We ran DFT (LDA) on Mn2CoIn in F-43m, No. 216 (-1% isotropic strain within the (111) plane) (remark: not the ground state) and found that its magnetic moment is 1.9 μB per atom. In experiments on unstrained Mn2CoIn (F-43m), the saturation moment per atom is 0.475 μB (polycrystal, 5 K, SQUID).

When ZnHfSiO5 in C2/c, No. 15 is calculated with r²SCAN+D3(BJ)-ATM (remark: doubtful), the hole mass (harmonic mean over directions) is 3.141 m_e.

We ran DFT (r2SCAN) on fluorite-type CoSi2 (remark: doubtful) and found that its density of states within about 0.4 eV of the Fermi level is 0.299 states/eV per atom.

When scheelite-type BaWO4 in I41/a (+1% biaxial strain in the (001) plane) is calculated with PET-OMat-S (machine-learned potential), the energy relative to the unstrained cell is 1.047 meV/atom and the mean in-plane stress, positive in tension is 0.937 GPa.

We ran DFT (LDA) on ScAl3GeO8 in Cm (remark: doubtful: it includes the strain energy of another functional's geometry) and found that its energy of mixing from Al4GeO8 and Sc4GeO8 in the C2/m structure is 18.82 meV/atom.

We ran DFT-PBEsol on Ca3TaN3 in Cmcm (remark: doubtful) and found that its static dielectric constant is 20.

When CaAg2Te2 in P-3m1, No. 164 is calculated with hybrid DFT (HSE06), the volume is 28 Å³ per atom.

When SbBr3 in P-1 (at 1 GPa) is calculated with SevenNet-l3i5+D3(BJ) (machine-learned potential), the lowest optical phonon at the zone centre (negative if imaginary) is 27.54 cm⁻¹.

We ran MACE-MPA-0 (machine-learned potential) on BaLuTe2 in R-3m and found that its shear modulus (Hill average) is 21.65 GPa, its Young's modulus (Hill average) is 55.31 GPa, its elastic constant C11 is 65.81 GPa, its elastic constant C12 is 20.77 GPa, its elastic constant C13 is 34.83 GPa and its elastic constant C33 is 60.84 GPa.

We ran MS1 on Ba2CrNbS6 in Fm-3m, No. 225 (remark: not the ground state) and found that its formation energy is -1.4 eV per atom.

We ran HSE12s on SrAgZnSi2 in I-4m2, No. 119 and found that its volume is 20 Å³ per atom.

When L10 PtMn (+1.5% isotropic strain within the (110) plane) is calculated with TM, the density of states within about 0.4 eV of the Fermi level is 0.471 states/eV per atom and the largest spin moment on one atom is 3.780 μB. Experimentally, unstrained PtMn (P4/mmm) has an ordered moment of 4.3 μB (for Mn, atomically ordered).

When NiSiP2 in P-4m2, No. 115 is calculated with DFT (LDA), the volume is 16 Å³ per atom.

When MnHfSb2 in P-3m1 is calculated with DFT-PBEsol, the magnetic moment is 0.8 μB per atom.

We ran GAM on Na2HfBr6 in C2/m, No. 12 and found that its calculated smallest direct gap is 2.978 eV.

We ran DFT-PBEsol on Nb2VMo in P4/mmm, No. 123 and found that its bulk modulus is 207 GPa.